First-principles data

We ran r2SCAN on BaB2O4 in R-3c (at 300 K) and found that its lattice contribution to the thermal conductivity is 1.7 W/mK, its lattice thermal conductivity κ_pure of isotopically pure material is 1.7 W/mK, its lattice thermal conductivity including grain-boundary scattering (100 nm grains) is 1.3 W/mK, its lattice thermal diffusivity α_L is 0.96 mm²/s and its heat-capacity-weighted anharmonic phonon linewidth as a percentage of frequency is 3.1. Experiment gives it a thermal conductivity of 1.65 W/(m K) (single crystal, along c, 300 K, steady-state axial heat flow). We ran r2SCAN+rVV10 on nickel(II) perchlorate in R-3 (at 300 K) and found that its lattice contribution to the thermal conductivity is 3.0 W/mK, its lattice thermal conductivity κ_pure of isotopically pure material is 3.0 W/mK, its lattice thermal conductivity including grain-boundary scattering (100 nm grains) is 2.5 W/mK, its lattice thermal diffusivity α_L is 1.4 mm²/s and its heat-capacity-weighted anharmonic phonon linewidth as a percentage of frequency is 2.4.